Task: estimate the DFT-PBEsol result for Ni3Ti (Pm-3m, #221) (at the lattice parameters of FeNi3).
Answer: largest atomic spin magnetic moment 0.000 μ_B, ν_VRH 0.301, isotropic aggregate V_P 7.149 km s⁻¹, v_t (polycrystal) 3.812 km s⁻¹ and θ_D from the mean sound velocity 577.1 K

Task: estimate the revPBE+D3 result for Al2PAs (R3m).
Answer: effective mass of electrons 0.35 m_0

Task: estimate the PET-MAD-S 1.6 (machine-learned potential) result for In2TeS (Fmmm, #69) ((100) plane strained biaxially by -2%).
Answer: energy relative to the unstrained structure 2.739 meV atom⁻¹ and mean in-plane normal stress in the tension-positive convention -0.757 GPa

Q: What does DFT-PBE give for Ag2SrAs2 (I4/mmm, #139) (at the lattice parameters of SrNi2As2)?
A: The theoretical energy gap is 0.00 eV.

Task: estimate the PBEsol0 result for Li2TaNbO6 (R-3).
Answer: theoretical energy gap 5.00 eV

Task: estimate the MS2 result for a 2D sheet of FeI2.
Answer: density of states within about 0.2 eV of the Fermi energy 0.916 states/eV per atom, spin polarisation in the vicinity of the Fermi level -99.94 % and largest atomic spin magnetic moment 3.381 μ_B

Q: What does optB88-vdW give for PbSnNa2I6 (P4/m, #83)?
A: The effective mass of electrons is 0.17 m_0.

Q: What does DFT-PBEsol give for TiMgO3 (C2/m, #12)?
A: The v_t (polycrystal) is 4.205 km s⁻¹ and the θ_D from the mean sound velocity is 641.3 K.
Experimentally, TiMgO3 (R-3) has a Debye temperature of 687 K (from elastic constants, from the density and sound velocities measured by Liebermann). Experimentally, TiMgO3 (ilmenite structure, R-3) has a transverse speed of sound of 4.49 km/s (polycrystal).